Formula, Symmetry, System, expt., Method, Volume per atom [Å³/atom]
Sc2TiNbGe2, "P-4m2, No. 115", -3% (001) biaxial strain, -, DFT-PBEsol, 17
AgBi2, P-3m1, -, -, PBEsol+D3, 27
MgSiO3 (magnesium metasilicate), "P21/c, No. 14", +2% (100) biaxial strain, unstrained MgSiO3 (Pbca): volume 10.40 Å³/atom (diffraction), DFT-r2SCAN, 11
MgHgZnS3, P3m1, -, -, PET-OMAD-S+D3(BJ) (machine-learned potential), 22
HfSn4Se10, P-3m1, -, -, rev-vdW-DF2, 26
SrRh2SiGe, "Fmm2, No. 42", I4mm ordering, -, MACE-MPA-0 (machine-learned potential), 19
B-tantalum(V) oxide, -, uniaxial strain ε = -1.5% along [100], unstrained Ta2O5 (Pmmm): volume 12.73 Å³/atom (diffraction), MACE-MPA-0 (machine-learned potential), 12
Ag4SnSiS6, "Cm, No. 8", -, -, DFT-HSE06, 23
MgY2Ag, "Fm-3m, No. 225", -, -, DFT-PBEsol, 25
Mn4NiIn5, P4/mmm, -, -, DFT-r2SCAN, 18
Ir5Ni, "P4/mmm, No. 123", -, -, GAM, 14
W2Ir3Co3, P-6m2, -1.5% biaxial strain in the (11-20) plane, -, DFT-PBEsol, 13